First-principles data

At the HSE06@PBE level, InAlO3 (space group Cm) shows a calculated energy gap of 3.61 eV.

At the vdW-DF level, cubic plumbous fluoride (ε_biax = -2.4% in the (001) plane) shows a V/N of 18.3 Å^3/atom. Experimentally, unstrained PbF2 (Fm-3m) has a volume of 18.02 Å³/atom (diffraction).

At the rev-vdW-DF2 level, CdO₄Sn₃ (space group #99) shows an electron effective mass m* of 0.95 m_0.

At the PBE+D4 level, strontium monoxide (space group #194) (relaxed from P63/mmc) shows a V/N of 17.3 Å^3/atom. Experimentally, SrO (Fm-3m) has a volume of 17.18 Å³/atom (diffraction).

According to PBE+U, O₄SrV₂ (space group #36) has a V/N of 15.5 Å^3/atom.

At the GGA-PBEsol level, zirconium(III) nitride (space group #225) (at the lattice parameters of TiN) shows a density of states N(E) averaged over approximately EF ± 0.2 eV of 0.255 states/eV per atom, a Fermi velocity averaged over the Fermi surface of 12.35 10⁵ m/s, a VRH shear modulus G of 257.2 GPa, a Young's modulus E in the Hill approximation of 684.0 GPa, an elastic stiffness c11 of 1512 GPa and an elastic stiffness c12 of 247.6 GPa. In experiments on unstrained ZrN (cubic rocksalt, Fm-3m), the shear modulus is 157 GPa. In experiments on unstrained ZrN (fcc, Fm-3m), the Young's modulus is 510 GPa.

At the GGA-PBE level, GaAlP2 (space group P3m1) shows a compression modulus of 80 GPa.

At the r²SCAN level, fcc gold (ε_biax = -1.5% in the (001) plane) shows a V/N of 17.5 Å^3/atom. As measured, unstrained Au (Fm-3m) has a volume of 16.88 Å³/atom (293 K, diffraction).